Simulation summary

[DFT-PBEsol] dehydroxylated pyrophyllite (Al2Si4O11) [P-1], compare: mixture: GGA-PBEsol bandgap E_g = 4.26 eV
[DFT-PBEsol] GeB4O8 [C2/c], compare: mixture: GGA-PBEsol bandgap E_g = 5.17 eV
[DFT-PBEsol] ReO3Br [Cm], compare: mixture: GGA-PBEsol bandgap E_g = 1.03 eV
[DFT-PBEsol] BaLaAlO4 [I4mm], compare: structure: GGA-PBEsol bandgap E_g = 2.64 eV
[DFT-PBEsol] CaNi3In2 [P6/mmm], compare: mixture: GGA-PBEsol bandgap E_g = 0.00 eV
[DFT-PBEsol] Li2AuCl3 [R-3m], compare: mixture: GGA-PBEsol bandgap E_g = 3.05 eV
[DFT-PBEsol] V2Ni3Si [R-3m], compare: mixture: GGA-PBEsol bandgap E_g = 0.00 eV
[DFT-PBEsol] I-Cu2WS4, compare: mixture: GGA-PBEsol bandgap E_g = 1.49 eV; vs experiment: band gap = 2.1 eV (powder, diffuse reflectance)
[DFT-PBEsol] LiBa2OsO6 [Fm-3m], compare: elements: GGA-PBEsol bandgap E_g = 0.00 eV
[DFT-PBEsol] Ni(OH)3 [R3], compare: mixture: GGA-PBEsol bandgap E_g = 0.00 eV
[DFT-PBEsol] Na2S [P-62m], compare: structure: GGA-PBEsol bandgap E_g = 1.93 eV
[DFT-PBEsol] LaPtCd2 [Cmcm], compare: mixture: GGA-PBEsol bandgap E_g = 0.00 eV
[DFT-PBEsol] Co3O4 [Cmmm], compare: structure: GGA-PBEsol bandgap E_g = 0.00 eV
[DFT-PBEsol] cubic Laves phase ScIr2, compare: structure: GGA-PBEsol bandgap E_g = 0.00 eV; vs experiment: band gap = 0 eV (C15, a metal, no gap)
[DFT-PBEsol] InAlN2 [I-42d], compare: mixture: GGA-PBEsol bandgap E_g = 1.37 eV; vs experiment: Al0.5In0.5N (alloy, wurtzite, P63mc): optical gap = 2.56 eV (film, sputtered on sapphire, degenerate n-type 10^20-10^21 cm-3, Burstein-Moss shifted)
[DFT-PBEsol] Mg3Ti4Nb2N9 [I41/a], compare: mixture: GGA-PBEsol bandgap E_g = 0.00 eV
[DFT-PBEsol] ZnB2O4 [I-4], compare: mixture: GGA-PBEsol bandgap E_g = 4.88 eV
[DFT-PBEsol] SrCoOSe [P6_3mc], compare: mixture: GGA-PBEsol bandgap E_g = 0.24 eV
[DFT-PBEsol] BePO3F [R3], compare: mixture: GGA-PBEsol bandgap E_g = 6.28 eV
[DFT-PBEsol] Bi3NF6 [Pbcm], compare: mixture: GGA-PBEsol bandgap E_g = 1.92 eV
[DFT-PBEsol] BaCaCl4 [C2/c], compare: mixture: GGA-PBEsol bandgap E_g = 5.42 eV
[DFT-PBEsol] HgB2S4 [I-4], compare: mixture: GGA-PBEsol bandgap E_g = 1.56 eV
[DFT-PBEsol] SrZrSe3 [Pnma], compare: elements: GGA-PBEsol bandgap E_g = 0.12 eV
[DFT-PBEsol] LaPt4Cd [F-43m], compare: mixture: GGA-PBEsol bandgap E_g = 0.00 eV
[DFT-PBEsol] SrCaF4 [P4/mmm], compare: mixture: GGA-PBEsol bandgap E_g = 6.90 eV
[DFT-PBEsol] ZnPdF6 [R-3], compare: mixture: GGA-PBEsol bandgap E_g = 1.65 eV
[DFT-PBEsol] NaFePd2O6 [C2/m], compare: mixture: GGA-PBEsol bandgap E_g = 0.00 eV
[DFT-PBEsol] NaLi2Cl3 [P4_2/mnm], compare: mixture: GGA-PBEsol bandgap E_g = 5.29 eV
[DFT-PBEsol] LaPt2Si [Cmcm], compare: mixture: GGA-PBEsol bandgap E_g = 0.00 eV